Computed values

InGa3As3N (Pm), +3.6% uniaxial strain along [001], other dimensions held
functional: PET-MAD-S 1.6 (machine-learned potential)
energy relative to the unstrained cell: 11.01 meV/atom
uniaxial stress, positive in tension: 4.598 GPa

TiAl2 (Cmmm), +2.25% shear strain between [100] and [001]
functional: MACE-MPA-0 (machine-learned potential)
lowest optical phonon at the zone centre (negative if imaginary): 197.0 cm⁻¹

HfTa2O4 (I41/amd)
functional: r2SCAN+D3(BJ)
remark: doubtful
density of states within about 0.4 eV of the Fermi level: 0.300 states/eV per atom

TaTiZn4 (Pmmm)
functional: PBEsol
longitudinal speed of sound in a polycrystal: 5.329 km/s
transverse speed of sound in a polycrystal: 3.139 km/s
elastic Debye temperature: 422.6 K

InTl2 (I4/mmm)
functional: HSE06
density of states within about 0.2 eV of the Fermi level: 0.348 states/eV per atom
mean Fermi velocity: 10.34 10⁵ m/s

In3GaN4 (I-42m), +3% biaxial strain in the (001) plane
functional: GFN1-xTB (tight binding)
volume: 16 Å³ per atom

RbCrS2 (R3m), +2% biaxial strain in the (10-10) plane
functional: HSE06
remark: without LO-TO splitting
top optical phonon: 341 cm⁻¹

BeZnGe2As4 (I-4), +1% uniaxial strain along [110]
functional: HSE06
lattice constant a: 5.566 Å
lattice constant c: 11.02 Å
density: 5.053 g/cm³
mean distance to the nearest neighbour: 2.341 Å
shortest distance from As to its first shell of neighbours: 2.276 Å
longest distance from As to its first shell of neighbours: 2.459 Å

Mo3Pt2Cu3 (P-4m2)
functional: PET-OMat-S (machine-learned potential)
volume: 14 Å³ per atom

Cd5S4Te (P3m1)
functional: PBEsol
computed band gap: 0.0 eV
observed: CdS0.8Te0.2 (alloy, wurtzite, P63mc): optical gap = 2.0 eV (film, direct allowed transition, optical transmission)

Zr3TiN4O2 (Amm2)
functional: HSE06
remark: doubtful: it includes the strain energy of another functional's geometry
energy of mixing from Zr2N2O and Ti2N2O in the I4/mmm structure: 24.72 meV/atom

PtCd3 (P4/mmm)
functional: PBEsol
bulk modulus: 92 GPa

Zr4PN3 (Pm-3m)
functional: LAK
computed band gap: 0.0 eV

SnSe (P3m1)
functional: r2SCAN+rVV10
volume: 30 Å³ per atom
observed: SnSe (Fm-3m): volume = 27.27 Å³/atom (diffraction)

VSnS3Se (P3m1)
functional: LDA
density of states within about 0.2 eV of the Fermi level: 0.323 states/eV per atom
spin polarisation near the Fermi level: 44.86 %
largest spin moment on one atom: 0.929 μB

Zr3S4Se2 (P31m)
functional: MACE-MPA-0+D3(BJ) (machine-learned potential)
highest zone-centre vibration of the computed cell: 306.0 cm⁻¹